B4 magnesium selenide by DFT (r2SCAN) (remark: without LO-TO splitting) -> highest phonon wavenumber at q = 0 (without LO–TO splitting) 296 cm-1
Ta3P5 (#63), ε_biax = +1.5% in the (010) plane by DFT (r2SCAN) (remark: without LO-TO splitting) -> highest phonon wavenumber at q = 0 (without LO–TO splitting) 416 cm-1
In4N3Sb (#6) by DFT (r2SCAN) (remark: without LO-TO splitting) -> highest phonon wavenumber at q = 0 (without LO–TO splitting) 526 cm-1
MnAl (manganese aluminum) (#221), (111)-plane biaxial strain: +2%, cell clamped out of plane by DFT (LDA) (remark: without LO-TO splitting) -> highest phonon wavenumber at q = 0 (without LO–TO splitting) 348 cm-1
ZnSnMg4O6 (#12) by SevenNet-0+D3(BJ) (machine-learned potential) (remark: without LO-TO splitting) -> highest phonon wavenumber at q = 0 (without LO–TO splitting) 584 cm-1
WC-type molybdenum monophosphide, +1.2% shear deformation between [11-20] and [0001] by DFT (PBEsol) (remark: without LO-TO splitting) -> highest phonon wavenumber at q = 0 (without LO–TO splitting) 422 cm-1; vs measured: unstrained MoP (P-6m2): highest zone-centre phonon = 409 cm⁻¹ (single crystal, Raman at room temperature)
ZnMgSe2 (#115), pressure: 6 GPa by DFT (PBEsol) (remark: without LO-TO splitting) -> highest phonon wavenumber at q = 0 (without LO–TO splitting) 344 cm-1
chalcopyrite AlGaAs2 (#122) by DFT (PBEsol) (remark: without LO-TO splitting) -> highest phonon wavenumber at q = 0 (without LO–TO splitting) 358 cm-1
Ca2SrNAs (#123) by PET-OMAD-S+D3(BJ) (machine-learned potential) (remark: without LO-TO splitting) -> highest phonon wavenumber at q = 0 (without LO–TO splitting) 361 cm-1
InRbF2Cl2 (#123) by DFT (PBEsol) (remark: without LO-TO splitting) -> highest phonon wavenumber at q = 0 (without LO–TO splitting) 484 cm-1
AlInYLa (#216) by MACE-MPA-0 (machine-learned potential) (remark: without LO-TO splitting) -> highest phonon wavenumber at q = 0 (without LO–TO splitting) 186 cm-1
NiTa (#123) by optB88-vdW (remark: without LO-TO splitting) -> highest phonon wavenumber at q = 0 (without LO–TO splitting) 214 cm-1
Zr2LaSrO6 (#121) by MACE-MPA-0 (machine-learned potential) (remark: without LO-TO splitting) -> highest phonon wavenumber at q = 0 (without LO–TO splitting) 600 cm-1
CrTa2Ti (#123) by DFT (PBEsol) (remark: without LO-TO splitting) -> highest phonon wavenumber at q = 0 (without LO–TO splitting) 249 cm-1
MoV5 (#164) by PET-OMAD-S (machine-learned potential) (remark: without LO-TO splitting) -> highest phonon wavenumber at q = 0 (without LO–TO splitting) 290 cm-1
NiZrSi (#62) by DFT (PBEsol) (remark: without LO-TO splitting) -> highest phonon wavenumber at q = 0 (without LO–TO splitting) 402 cm-1
FeNbP (#216) by DFT (PBEsol) (remark: without LO-TO splitting) -> highest phonon wavenumber at q = 0 (without LO–TO splitting) 327 cm-1
ZrIrP (F-43m) by DFT (r2SCAN) (remark: without LO-TO splitting) -> highest phonon wavenumber at q = 0 (without LO–TO splitting) 254 cm-1
SnCu2Au2Sb (#107), ε_biax = -2% in the (001) plane by DFT (r2SCAN) (remark: without LO-TO splitting) -> highest phonon wavenumber at q = 0 (without LO–TO splitting) 170 cm-1
LiFeF6 (R-3), +3.6% shear strain between [0001] and [11-20] by PBEsol0 (remark: without LO-TO splitting) -> highest phonon wavenumber at q = 0 (without LO–TO splitting) 705 cm-1
AlHfTi6 (#187), (0001)-plane biaxial strain: +1%, cell clamped out of plane by PET-OMat-S (machine-learned potential) (remark: without LO-TO splitting) -> highest phonon wavenumber at q = 0 (without LO–TO splitting) 243 cm-1
Pt3Se4TeS (#8) by rVV10 (remark: without LO-TO splitting) -> highest phonon wavenumber at q = 0 (without LO–TO splitting) 258 cm-1
Ca2Cd2AsS2Cl (Imm2), on the lattice of Ca2Mg2AsS2Cl by DFT (PBEsol) (remark: without LO-TO splitting) -> highest phonon wavenumber at q = 0 (without LO–TO splitting) 304 cm-1
RuMn2Ti2 (#166) by MACE-MPA-0 (machine-learned potential) (remark: doubtful: it relaxed to a cell whose proportions differ from the given one's by over 8%; without LO-TO splitting) -> highest phonon wavenumber at q = 0 (without LO–TO splitting) 306 cm-1
monoclinic digallium trisulfide (#9), pressure: 2 GPa by DFT (r2SCAN) (remark: without LO-TO splitting) -> highest phonon wavenumber at q = 0 (without LO–TO splitting) 411 cm-1; vs measured: Ga2S3 (Cc) at ambient pressure: highest zone-centre phonon = 411 cm⁻¹ (powder, infrared spectroscopy)
Ti2Sn (I4/mmm) by MACE-MPA-0 (machine-learned potential) (remark: without LO-TO splitting) -> highest phonon wavenumber at q = 0 (without LO–TO splitting) 235 cm-1
Pd3Ti2 (#12) by DFT (r2SCAN) (remark: without LO-TO splitting) -> highest phonon wavenumber at q = 0 (without LO–TO splitting) 263 cm-1
half-Heusler IrNbGe (#216) by optB88-vdW (remark: without LO-TO splitting) -> highest phonon wavenumber at q = 0 (without LO–TO splitting) 214 cm-1
Cd3MgS2Se2 (R3m) by DFT (PBEsol) (remark: without LO-TO splitting) -> highest phonon wavenumber at q = 0 (without LO–TO splitting) 354 cm-1
K3AgC4N4 (R3c) by PET-OMat-S (machine-learned potential) (remark: without LO-TO splitting) -> highest phonon wavenumber at q = 0 (without LO–TO splitting) 2136 cm-1
KN3 (potassium azide) (#166), +2.25% shear deformation between [1-100] and [11-20] by DFT (PBEsol) (remark: without LO-TO splitting) -> highest phonon wavenumber at q = 0 (without LO–TO splitting) 2135 cm-1; vs measured: unstrained KN3 (I4/mcm): highest zone-centre phonon = 2002 cm⁻¹ (infrared)
Pb3S2Se (Immm) by DFT (r2SCAN) (remark: without LO-TO splitting) -> highest phonon wavenumber at q = 0 (without LO–TO splitting) 202 cm-1